Crystal  Symmetry  System  Theory  Remark  Result  experimental value
orthorhombic PtSbZr  #62  -  PET-OMat-S (machine-learned potential)  -  shear modulus (Hill average) 39.91 GPa; Young's modulus (Hill average) 109.6 GPa; Poisson's ratio (Hill average) 0.373; longitudinal speed of sound in a polycrystal 4.173 km/s; transverse speed of sound in a polycrystal 1.880 km/s; elastic Debye temperature 232.6 K  -
monoclinic Co2MoNiSi5  #8  -  r2SCAN  -  shortest distance from Ni to its first shell of neighbours 2.307 Å; longest distance from Ni to its first shell of neighbours 2.408 Å  -
Nb2TiMo  P4/mmm  +1% uniaxial strain along [001]  v2-sregTM  -  density of states within about 0.2 eV of the Fermi level 1.321 states/eV per atom; mean Fermi velocity 3.836 10⁵ m/s  -
orthorhombic Ba2BiO9ScSn2  #65  -  revTPSS  doubtful  hole mass (harmonic mean over directions) 1.394 m_e  -
tetragonal CS2  #136  under 6 GPa pressure  HISS  -  mean electron effective mass 0.63 electron masses  -
hexagonal GeIrTi  #187  -  PET-OMat-S (machine-learned potential)  -  formation energy -0.71 eV per atom  -
tetragonal AsFeO6Sr2  #87  (101)-layered antiferromagnetic order  PBEsol  -  onset of strong absorption (10 per μm) 1.725 eV; reflectance at 589 nm 31.36 %; refractive index at 589 nm 2.847; extinction coefficient at 589 nm 1.338; refractive index at 193 nm 2.086; extinction coefficient at 193 nm 0.291  -
BaSrCa2Zn4Si4  C2/m  -  PET-MAD-S 1.6 (machine-learned potential)  -  shear modulus (Hill average) 41.28 GPa; Young's modulus (Hill average) 98.30 GPa; Poisson's ratio (Hill average) 0.191; longitudinal speed of sound in a polycrystal 5.159 km/s; transverse speed of sound in a polycrystal 3.189 km/s; elastic Debye temperature 367.4 K  -
MgNbRuAl  F-43m  -  LDA  -  Poisson's ratio (Hill average) 0.312; longitudinal speed of sound in a polycrystal 6.331 km/s; transverse speed of sound in a polycrystal 3.308 km/s; elastic Debye temperature 447.6 K  -
hexagonal BiBrSe  #186  -  PBEsol+D3  -  calculated smallest direct gap 1.175 eV  BiBrSe (Pnma): smallest direct gap = 1.54 eV (film, room-temperature photoluminescence peak)
tetragonal Ag4InMg5  #123  -  r2SCAN  -  calculated band gap 0.00 eV  -
tetragonal Ga5H9  #107  under 1 GPa pressure  HSE06+D3  -  lattice constant a 8.476 Å; density 2.803 g/cm³; mean distance to the nearest neighbour 1.592 Å; shortest distance from Ga to its first shell of neighbours 1.511 Å; longest distance from Ga to its first shell of neighbours 1.527 Å  -